Computed values

| crystal | symmetry | system | functional | calculated VBM–CBM gap [eV] | experiment |
|---|---|---|---|---|---|
| monoclinic ordered Zr0.5Ti0.5NCl | P2/m, no. 10 | - | HSEsol | 1.90 | - |
| HfSSe | R3m | sheet, 1 layer | PBE0@PBE | 2.35 | - |
| monoclinic SnGeSi10 | Cm, no. 8 | - | PBE0@PBE | 1.68 | - |
| As2SeS2 | - | two-dimensional (2D) nanosheet | PBEsol | 1.95 | - |
| hexagonal ZnSe | - | - | rev-vdW-DF2 | 1.29 | band gap = 2.8 eV (wurtzite, 0 K, direct) |
| monoclinic WSeS | C2/m, no. 12 | - | HSE06@PBE | 1.44 | WSeS (P3m1): optical gap = 1.89 eV (film, 1 layer, 4 K, reflectance contrast and photoluminescence) |
| triclinic InGa3Al2P2As4 | P1, no. 1 | - | HSE06@PBE | 1.85 | - |
| monoclinic ordered AlP0.25Sb0.25As0.5 | Pm, no. 6 | - | PBE+D3(BJ) | 0.74 | - |
| orthorhombic ordered Sc0.5Al0.5N | Pna21, no. 33 | (010)-oriented surface, 3.4 Å thick film | r2SCAN+rVV10 | 2.42 | - |
| ScTiBiAlO6 | R3 | - | PBEsol | 0.00 | - |
| monoclinic AlNbO4 | - | - | HSE06@PBE | 5.56 | - |
| monoclinic YSc2AlN4 | P2/m, no. 10 | - | GW (G0W0 from PBEsol) | 1.05 | - |
| ordered BiBr0.5I2.5 | - | two-dimensional (2D) nanosheet | PBEsol | 2.58 | - |
| trigonal ordered Al0.125Ga0.875N | P3m1, no. 156 | - | PBE0@PBE | 4.14 | - |
| L12 AlFe3 | Pm-3m | (111) surface, 10.4 Å film | PBEsol | 0.00 | bulk AlFe3 (Fm-3m): band gap = 0 eV (metallic, no gap) |
| CuPt-ordered Ga2PAs | R3m | (11-20) surface, 4.0 Å film | LDA | 0.64 | bulk Ga2PAs (alloy, F-43m): band gap = 2.0 eV (300 K) |
| CrB-type CaSi | Cmcm, no. 63 | (001)-oriented surface, 9.7 Å thick film | RPBE | 0.00 | - |
| monoclinic ZnPS3 | C2/m, no. 12 | two-dimensional (2D) nanosheet, N = 2 layers | HSE06@PBE | 3.27 | ZnPS3 (C2/m): optical gap = 3.3 eV (taking the gap as direct, at room temperature, from a Tauc plot of absorption, on a single crystal) |
| wurtzite AlP | - | (10-10)-oriented surface, 6.7 Å thick film | HSE06@PBE | 2.57 | bulk AlP (F-43m): band gap = 2.52 eV |
| rutile SnO2 | P42/mnm | (110) surface, 6.8 Å film | HSE06@PBE | 2.72 | bulk SnO2 (P42/mnm): band gap = 3.6 eV (bulk) |
| monoclinic ordered InGa0.5Al0.5Se3 | Cm, no. 8 | - | HSE06@PBE | 1.62 | - |
| triclinic ordered PdSeTe0.75S0.25 | P1, no. 1 | - | PBE | 0.00 | - |
| tetragonal ordered AlP0.5As0.5 | P-4m2, no. 115 | - | HSE06 | 1.95 | - |
| rhombohedral ScInO3 | R32, no. 155 | - | PBE0 | 5.26 | - |